Task: estimate the PET-OMat-S (machine-learned potential) result for NbNO [I41md] (-1% uniaxial strain along [110]).
Answer: volume 13.7 Å³/atom
In experiments on unstrained NbNO (P21/c), the volume is 10.65 Å³/atom (diffraction).

Q: What does GFN1-xTB (tight binding) give for B6N5As [R32] (at 1.5 GPa)?
A: The hole mass (harmonic mean over directions) is 0.664 m_e.

Task: estimate the r²SCAN result for BaCdMgTeO6 [F-43m].
Answer: theoretical smallest direct gap 0.857 eV

Q: What does LDA give for CsInO2 [P63/mmc]?
A: The theoretical band gap is 2.31 eV.

Task: estimate the MS2 result for an isolated sheet of CoBr2 (cobalt(II) bromide) (+3% biaxial strain in its plane).
Answer: ionization energy 6.73 eV

Q: What does r²SCAN give for NaAuRe2O8 [I-4]?
A: The volume is 13.9 Å³/atom.

Task: estimate the MACE-MPA-0 (machine-learned potential) result for Cu3Sn [P63/mmc] (+3% uniaxial strain along [1-100], other dimensions held) (remark: without LO-TO splitting).
Answer: top optical phonon 181 cm-1

Task: estimate the GFN1-xTB (tight binding) result for In6P5As [Pm].
Answer: volume 26.8 Å³/atom

Q: What does GGA-PBEsol give for CdZnSn2O6 [R3] (-1% uniaxial strain along [11-20])?
A: The theoretical band gap is 1.25 eV.

Task: estimate the r²SCAN result for SrSnO3 (strontium stannate) [Pm-3m] (at 20 GPa).
Answer: theoretical band gap 3.55 eV
In the lab, SrSnO3 (Pnma) shows an optical gap of 3.88 eV (298 K, direct allowed transition, undoped, UV-visible absorption).

Task: estimate the GGA-PBEsol result for SnCSi2S8 [P3m1].
Answer: volume 41.5 Å³/atom

Task: estimate the GGA-PBEsol result for In2Sb2Se3Te3 [Imm2] (-3% uniaxial strain along [001], other dimensions held) (remark: doubtful).
Answer: density of states within about 0.2 eV of the Fermi level 0.386 states/eV per atom